Simulation summary

Task: estimate the PET-OMat-S (machine-learned potential) result for YAgSSe in Cmm2 (+0.75% uniaxial strain along [010]).
Answer: volume 23.4 Å³ per atom

Task: estimate the r²SCAN-L result for post-perovskite MgGeO3.
Answer: volume 9.2 Å³ per atom
Experiment gives MgGeO3 (C2/c) a volume of 10.88 Å³/atom (293 K, diffraction).

Q: What does r²SCAN+SOC give for LiB in P63/mmc?
A: The density of states within about 0.2 eV of the Fermi level is 0.146 states/eV per atom.

Q: What does WC give for AuIrSc4 in P4/mmm, #123 (on the lattice of Ti4IrAu)?
A: The calculated band gap is 0.00 eV.